DFT results

According to r²SCAN, AlAgSr2 (No. 11) has a formation energy of -0.2 eV per atom.
At the GGA-PBEsol level, Li3AsO4 (No. 218) shows a calculated smallest direct gap of 3.858 eV.
According to r2SCAN+D3(BJ), C10H4F3NO2S (No. 14) (at 8 GPa) has a lowest optical phonon at the zone centre (negative if imaginary) of 35.61 cm⁻¹.
At the rVV10 level, C12H16CdN2O8 (No. 12) (at 6 GPa) shows a volume of 8 Å³ per atom. When C12H16CdN2O8 (C2/m) at ambient pressure is measured, the volume is 9.86 Å³/atom (293 K, diffraction).
According to HSE06, Au2La3 (No. 139) (remark: doubtful: it relaxed to a cell whose proportions differ from the given one's by over 8%) has a volume of 30 Å³ per atom.
At the AM05 level, alpha-quartz GeO2 (No. 152) shows an electron effective mass of 0.42 electron masses.
At the GGA-PBEsol level, BiCa8SbTe4Br2 (No. 21) (remark: doubtful) shows an electron effective mass of 0.27 electron masses.
According to r²SCAN, Sn2Pb4STe5 (No. 156) has a lowest optical phonon at the zone centre (negative if imaginary) of -26.95 cm⁻¹.
At the r2SCAN+rVV10 level, TiSn2S3Te3 (No. 156) (in the unit cell of Sn2ZrS3Te3) shows a mean distance to the nearest neighbour of 2.711 Å and a mean distance from the Ti site to its 3 nearest neighbours of 2.469 Å.
According to HISS+SOC, PtIn2GeO6 (R3) (+3.6% uniaxial strain along [0001], other dimensions held) (remark: doubtful: the cell isn't fully relaxed) has a calculated band gap of 1.1 eV.
According to HSE06, Ge2Bi2Te5 (P1) (P1 order with 44% unlike pairs) has a volume of 33 Å³ per atom.
At the optB88-vdW level, Ta5Nb5Mn2 (Pmm2) (Pmm2 order with 41% unlike pairs) shows a density of states within about 0.4 eV of the Fermi level of 1.029 states/eV per atom.